At the DFT (PBEsol) level, the (110) surface of CsSrCl3 [Cmcm] (8.3 Å film) shows an average nearest-neighbor distance of 2.879 angstrom, a vertical distance between the film's topmost and bottommost nuclei of 6.748 angstrom and a minimum nearest-neighbour distance of 2.734 angstrom. At the DFT (PBEsol) level, hexagonal Laves phase Mg2Ca shows a cell length a of 6.207 angstrom and a unit-cell edge length c of 9.932 angstrom. When it is measured, a = 6.271, c = 10.17 Å. According to HSE06@PBE, the wurtzite MgTe (11-20) surface [No. 186] (film 6.8 angstroms in thickness) has a calculated direct band gap of 3.489 eV. As measured, bulk MgTe (β, wurtzite, P63mc) has a band gap of 3.49 eV (direct). At the DFT (PBEsol) level, N substituting for O (site 7 of 9) in LaYO3 [P3m1] (3.7% N) (remark: doubtful) shows a net μ_spin per cell of 1 Bohr magnetons and a maximum local spin moment of 0.499 Bohr magnetons. At the SCAN level, the rhombohedral Al4GaP5 (11-20) surface [No. 160] (film 5.8 angstroms in thickness) (remark: doubtful: it includes the strain energy of another functional's geometry) shows a surface formation energy of 1.10 J/m^2. At the SevenNet-l3i5 (machine-learned potential) level, tetragonal Ni3Co3Fe2 [No. 115] shows an enthalpy of formation of -0.05 eV atom⁻¹. At the DFT (PBE) level, trigonal CoAuAs2 [No. 164] shows a density of states within about 0.2 eV of the Fermi energy of 0.712 states/eV per atom and a mean magnitude of the group velocity on the Fermi surface of 4.017 10⁵ m/s. According to PBE+D3(BJ), a neutral H interstitial in HfZrTi2S8 [P3m1] (36-atom cell, from the pure elements) has an E_form of 0.04 eV. At the DFT (PBEsol) level, the (11-20) surface of TaCo2Cu [P3m1] (4.0 Å film) shows a magnetic moment per atom of 0.78 μB/atom. At the DFT (PBE) level, the orthorhombic Nb2Zr (0 1 0) surface [No. 69] (film 9.9 angstroms in thickness) shows a surface formation energy of 1.73 J/m^2. At the PBE+D3(BJ) level, a neutral Mo vacancy in MoNbS2Se2 [P3m1] (24-atom cell, from the pure elements) shows an E_form of 5.47 eV. According to DFT-LDA, the (001) surface of TiO2(B) [C2/m] (12.5 Å film) has a calculated direct band gap of 2.833 eV. In experiments on bulk TiO2 (anatase, I41/amd), the smallest direct gap is 3.5 eV. According to DFT (PBE), the (110) surface of CsCl-type CsAu [Pm-3m] (9.3 Å film) has a calculated direct band gap of 1.669 eV. According to DFT (PBEsol), rhombohedral NaSbSeTe [No. 160] has a calculated widest gap in the density of states around EF of 0.821 eV and a calculated ε(lowest unoccupied) − ε(highest occupied) of 0.821 eV. At the DFT (PBEsol) level, rock-salt NaCl [No. 225] shows a V/N of 21.9 A^3/atom. Measurements on NaCl (Fm-3m) find a volume of 22.19 Å³/atom (diffraction). According to DFT (PBEsol), a film, in (110) orientation, of NiPd (~9 Å slab cut parallel to the {100} planes of the cubic parent structure) has a work function of 5.09 eV. At the DFT (PBEsol) level, the rhombohedral GaAlO3 (0001) surface [No. 148] (film 4.4 angstroms in thickness) shows an ionization energy of 5.94 eV. At the DFT-LDA level, the (11-20) surface of RhGe [P63mc] (3.7 Å film) shows a density of states within about 0.4 eV of the Fermi energy of 0.617 states/eV per atom. At the DFT (PBEsol) level, the tetragonal IrO2 (0 0 1) surface [No. 136] (film 6.3 angstroms in thickness) shows a surface formation energy of 2.60 J/m^2. According to HSE06@PBE, an ultrathin sheet of 2H beta-GaSe (thickness of 3 layers) has a calculated direct band gap of 2.164 eV. As measured, bulk GaSe (P63/mmc) has a smallest direct gap of 1.97 eV (powder, diffuse reflectance). At the DFT-LDA level, monoclinic Sn3ZrS8 [No. 10] shows an electron effective mass m* of 0.52 m_e. At the EAM (force field) level, the (0001) surface of delta-Ni2Al3 [P-3m1] (9.8 Å film) shows a surface formation energy of 1.36 J/m^2. At the DFT (PBE) level, O_i^× in tetragonal Zn4MgO5 [No. 82] (30-atom host supercell, chemical potentials taken from the elemental phases) (remark: doubtful: it includes the strain energy of another functional's geometry) shows an E_form of 1.74 eV. At the DFT (PBEsol) level, the hexagonal Tl2Ba (10-10) surface [No. 194] (film 9.1 angstroms in thickness) shows a surface formation energy of 0.84 J/m^2. At the DFT (PBE) level, the (11-20) surface of SiGe [R-3m] (5.9 Å film, hydrogen-capped) (remark: doubtful: it includes the strain energy of another functional's geometry) shows a surface energy γ relative to the bulk crystal and gas-phase H2 of 0.220 J/m^2. According to PW91, the orthorhombic Ni3Mo (1 0 0) surface [No. 59] (film 6.2 angstroms in thickness) has a density of states within about 0.2 eV of the Fermi energy of 0.964 states/eV per atom. At the r2SCAN meta-GGA level, S_Sb (next to 1 Al and 3 In) in trigonal AlIn2AsSb2 [No. 156] (site fraction 1/8) shows a ΔE_sub of -0.47 eV. According to MACE-MPA-0 (machine-learned potential), Ge_Sb in zinc-blende GaSb (site fraction 1/16) has a ΔE_sub of 0.47 eV. At the DFT (PBEsol) level, the (100) surface of D023 ZrAl3 [I4/mmm] (6.0 Å film) shows an average nearest-neighbor distance of 2.818 angstrom, a vertical distance between the film's topmost and bottommost nuclei of 4.168 angstrom and a minimum nearest-neighbour distance of 2.787 angstrom. According to MACE-MPA-0+D3(BJ) (machine-learned potential), the rhombohedral ZnMgO2 (11-20) surface [No. 166] (film 7.5 angstroms in thickness) has a surface formation energy of 2.20 J/m^2. According to DFT (PBE), Va_Ta^× (site 2 of 2) in monoclinic Ta2YLaO8 [No. 3] (supercell of 24 atoms) has an average outward movement of the atoms coordinating the defect site of 0.408 angstrom and a largest displacement of a host atom of 0.854 angstrom. At the HSE06 hybrid DFT level, a neutral Se vacancy (site 1 of 3) in a sheet of Sb4SSe5 (20-atom cell) shows an E_vac − E_CBM of 4.62 eV.